Simulation summary

AgTlSe (Pnma), -2.4% biaxial strain in the (010) plane; DFT (PBEsol); volume 23 Å³/atom; vs experimental value: unstrained AgTlSe (Pnma): volume 25.11 Å³/atom (diffraction)